Computed values

With r2SCAN, we obtain for YFe<sub>6</sub>Ga<sub>6</sub> (Immm, no. 71) a largest atomic magnetic moment of 2.47 μ_B, a μ_0M_s of 0.83 T, an absolute DOS spin polarization at E<sub>F</sub> of 46 % and an energy change from FM to the most stable non-FM ordering of 8 meV per magnetic atom. As measured, YFe6Ga6 (alloy, I4/mmm) has an ordered moment of 1.68 μB (for Fe, 15 K, neutron powder diffraction) and a saturation moment per atom of 0.6615 μB (magnetization).
Calculations on the (0001) surface of HoHg3 (P63/mmc) with r2SCAN yield a γ<sub>surf</sub> of 0.74 J/m².
Calculations on Cs4Mn3Cl10 (I4/mmm) with r2SCAN+U+rVV10 yield an E<sub>form</sub> of -2.02 eV per atom.
With r2SCAN+rVV10, we obtain for MgAl<sub>2</sub>Se<sub>4</sub> (R-3m, no. 166) a crystallographic density D<sub>x</sub> of 3.90 g/cm³, a decomposition energy (negative if stable) of 23 meV/atom and an E<sub>coh</sub> per atom of 4.00 eV per atom.